Simulation summary

Cl4RbTl (I4_1/a, No. 88) by r2SCAN+rVV10 → mass density 3.76 g/cc, energy relative to the most stable decomposition products 16 meV per atom, crystal binding energy relative to isolated atoms 2.83 eV atom⁻¹
RuSb (Pnma, No. 62) by the RPA on the rivals' mixture (on r2SCAN's orbitals) → RPA energy with respect to decomposition products 68 meV per atom
Al2MnNi (P4/mmm, No. 123), (102) surface plane by r2SCAN → work function 4.72 eV
Mg3NiO4 (Pm-3m, No. 221) by r2SCAN+U with the gap of HSE06, with independent particles → film k at 365 nm 0.00, film RI at 365 nm 1.91
Be2GeSiN4 (I-4) by r2SCAN → mass density 4.15 g/cc, energy relative to the most stable decomposition products 7 meV per atom, crystal binding energy relative to isolated atoms 5.49 eV atom⁻¹
CuInMg2S4 (I-42m, No. 121) by HSE06 with spin-orbit coupling → n-side electron DOS mass 0.27 m₀, calculated excess of the smallest direct bandgap over the fundamental bandgap 0.00 eV
NO6Ta3 (Cm, No. 8) by r2SCAN+rVV10 → elastic shear modulus 82 GPa, elastic modulus (E) 219 GPa
SmCu3Fe4O12 (Im-3) by r2SCAN → formation energy per atom -1.59 eV atom⁻¹
HMnNiO3 (Cmc2_1, No. 36) by HSE06, on the structure from r2SCAN → high-frequency relative permittivity 4.39
GaNa6Nb3O24Si6 (P1, No. 1), (1-20) surface plane by r2SCAN → surface formation energy 1.11 J m⁻²
Cu2ZnGeTe4 (I-42m) by r2SCAN+rVV10 → mass density 6.01 g/cc, energy relative to the most stable decomposition products 14 meV per atom, crystal binding energy relative to isolated atoms 3.21 eV atom⁻¹, electronic DOS g(EF) 0.04 per eV per atom [expt.: density = 6.067 g/cm³ (stannite, 300 K, X-ray)]
Te4Y3 (R3m, No. 160) by r2SCAN, for the best-conducting or the mean polarisation (remark: above a zero of ε1 at 0.88 eV that is too damped to count) → energy ħω_pl of the lowest plasma resonance (highest-conductivity or mean polarisation) 15.91 eV
zincospiroffite (O8Te3Zn2) by AMSET (on r2SCAN's bands) → electron mobility in the photodiode 8.6 cm² V⁻¹ s⁻¹, μp in the photodiode 2.9 cm² V⁻¹ s⁻¹
CrO6Y3 (R-3, No. 148), temperature: 300, grain: 20 by r2SCAN (remark: without scattering by spins) → lattice contribution to the thermal conductivity at 300 K, maximized over direction (Boltzmann equation, r2SCAN functional) 13.89 W/mK, mean κ_lat at 300 K with no phonon–isotope scattering (r2SCAN phonon BTE) 13.08 W/mK, κph,a (300 K, r2SCAN BTE) 13.89 W/mK, lattice thermal conductivity along the b axis at 300 K (BTE, r2SCAN) 13.89 W/mK, κph ∥ c (300 K, BTE, r2SCAN) 11.42 W/mK
Pb3Y (Pm-3m, No. 221) by r2SCAN → volume 28.7 Å³/atom [expt.: volume = 28.05 Å³/atom (diffraction)]
delta-NNb by r2SCAN → mass density 8.27 g/cc, energy relative to the most stable decomposition products 231 meV per atom, crystal binding energy relative to isolated atoms 6.72 eV atom⁻¹, electronic DOS g(EF) 0.43 per eV per atom [expt.: density = 8.43 g/cm³ (B1 (NaCl)), cohesive energy = 7.405 eV per atom (NaCl type)]
InS3Sc (Fddd, No. 70), temperature: 600, bands: hse06, carriers: holes, doping: 19 by phonons at Γ and the response to a field (r2SCAN+rVV10) → DC dielectric constant specified in the AMSET settings 21.2, effective polar-optical-phonon (POP) energy 36 meV
CaIn2O4 (P2_1/c, No. 14) by r2SCANh → static k value 13.8
SrCuF4 (I4/mcm) by r2SCAN+U → formation energy per atom -3.08 eV atom⁻¹
AlAsGaP (R3m, No. 160) by AMSET without the carriers' screening of phonons (r2SCAN's bands fitted to HSE06's, with spin-orbit coupling) → ratio of POP to total scattering rate for holes in the pristine crystal at T = 600 K 86 %, best-to-worst-axis S²σ ratio at 600 K from AMSET, at the hole concentration that maximises the best-axis S²σ 1.2, maximum p-type power factor along the best axis at 600 K from AMSET 33.4 μW/(cm K²), AMSET electrical conductivity at 600 K for a hole concentration of 10¹⁹ cm⁻³ 67 S/cm, AMSET carrier mobility at a p-type doping level of 10¹⁹ cm⁻³ and T = 600 K 42 cm² V⁻¹ s⁻¹
Ba3Mn2O8 (R-3m, No. 166) by HSE06 → calculated Eg (direct) 3.68 eV
O6Pb2Pt (Pnnm, No. 58) by r2SCAN → mass density 10.10 g/cc, energy relative to the most stable decomposition products 36 meV per atom, crystal binding energy relative to isolated atoms 4.01 eV atom⁻¹, electronic DOS g(EF) 0.02 per eV per atom
Cd2ZnTe3 (Imm2) by HSE06, with r2SCAN's spin-orbit correction → calculated energy gap of the photodiode's absorbing layer 1.48 eV
AlN2Sc3 (P6_3/mmc, No. 194) by PBEsol → calculated energy band gap 0.00 eV